DFT results

Compound; Space group; System; Functional; Remark; Result; expt.
ordered Zr0.5Ti0.5As; P3m1, No. 156; P3m1 atomic arrangement with 23% mixed pairs; DFT-PBE; doubtful: it includes the strain energy of another functional's geometry; E_form -1.03 eV/atom; -
ZrAsBr; -; atomically thin sheet, isotropic in-plane strain of +4%; PET-MAD-S 1.6 (machine-learned potential); -; minimum optical phonon frequency ω_min at the Γ point (imaginary modes negative) 83.99 cm-1; -
GdNb6PbSn4; R-3m; -; PBE+U; -; volume per atom 21.5 Å³/atom; -
ordered Sn0.5Ge0.25Si0.25O2; P2/m, No. 10; biaxially strained by +3% in the (001) plane; revPBE+D3(BJ); -; electron effective mass 0.19 mₑ; -
Mg6ZnO7; R-3m, No. 166; -; DFT-PBEsol; -; volume per atom 9.4 Å³/atom; -
MgCdSn2O6; Cm; -1% uniaxial strain along [100]; DFT-PBE; -; volume per atom 13.6 Å³/atom; -
HfNbC2; P4/mmm, No. 123; biaxially strained by +0.8% in the (100) plane; PET-MAD-S 1.6 (machine-learned potential); without LO-TO splitting; highest phonon wavenumber at q = 0 (without LO–TO splitting) 594 cm-1; -
potassium trifluorostannate(II); Pm-3m, No. 221; -; PET-OMat-S (machine-learned potential); -; "longitudinal acoustic velocity (polycrystalline average) 4.271 km/s; speed of sound (shear waves, polycrystal) 2.053 km/s; θ_D^el 248.5 K"; -
rock-salt VC; Fm-3m; -2% biaxial strain in the (001) plane; PET-OMat-S (machine-learned potential); -; "E_strain 15.37 meV per atom; avg. in-plane stress (+ = tension) -14.46 GPa"; -
BaB6; Pm-3m; +3% biaxial strain in the (111) plane; revPBE+D3(BJ); -; volume per atom 11.4 Å³/atom; unstrained BaB6 (Pm-3m): volume = 11.11 Å³/atom (diffraction)
hexagonal lanthanum oxide; P-3m1, No. 164; biaxially strained by -2% in the (0001) plane; HSE06@PBE; -; calculated electronic band gap 5.74 eV; unstrained La2O3 (P-3m1): band gap = 5.4 eV (single crystal, optical absorption edge)
ruthenium aluminide; P-6m2, No. 187; -; DFT-PBE; -; "density of electronic states g(E) within roughly 0.2 eV on either side of the Fermi level 0.536 states/eV per atom; ⟨v_F⟩ 6.137 10⁵ m/s"; -
Si2AsP; -; sheet, +4% biaxial strain in its plane; DFT-PBE; doubtful; electron affinity χ 4.22 eV; -
PbGe2SiS5; Cm, No. 8; -; DFT-PBE; -; volume per atom 23.0 Å³/atom; -
ordered Ba0.5Sr0.5ZrO3; R3m, No. 160; -; rigid-ion Morse (force field); doubtful; volume per atom 14.6 Å³/atom; -
ZrTiN2; R-3m; -; DFT-PBE; -; "unit cell dimension a 3.140 Å; cell length c 15.30 Å; ρ 6.372 g/cm^3; average nearest-neighbor distance 2.194 Å; shortest N–neighbor distance in the first coordination shell 2.170 Å; longest N bond length in the first coordination shell 2.264 Å"; -
AgTaO3; R-3c; +3% uniaxial strain along [1-100]; DFT-PBEsol; doubtful; electron effective mass 0.45 mₑ; -
LiScSTe; Pmm2, No. 25; biaxially strained by -1% in the (001) plane; DFT-PBEsol; -; "E_strain 1.884 meV per atom; avg. in-plane stress (+ = tension) -1.278 GPa"; -
ScAlS2Se; P2/m, No. 10; -; DFT-PBEsol; doubtful; density of electronic states g(E) within roughly 0.2 eV on either side of the Fermi level 0.071 states/eV per atom; -
AgAlAs2P2; C2; -; DFT-PBEsol; -; volume per atom 20.4 Å³/atom; -
Li2O; Fm-3m; at 8 GPa; DFT-PBEsol; -; volume per atom 7.7 Å³/atom; Li2O (Fm-3m) at ambient pressure: volume = 8.23 Å³/atom (diffraction)
Sn3S4Se2; P3m1, No. 156; -; MACE-MPA-0+D3(BJ) (machine-learned potential); -; volume per atom 23.5 Å³/atom; -
Ta4VCN4; Cm; +3% uniaxial strain along [001]; DFT-r2SCAN; -; "unit cell dimension a 12.33 Å; b lattice parameter 2.915 Å; cell length c 5.991 Å; ρ 13.05 g/cm^3; average nearest-neighbor distance 2.174 Å; shortest C–neighbor distance in the first coordination shell 2.174 Å"; -
ordered SnS0.25Se1.75; Pm, No. 6; cell parameters taken from W4SSe7; r2SCAN+rVV10; -; density of electronic states g(E) within roughly 0.4 eV on either side of the Fermi level 0.445 states/eV per atom; -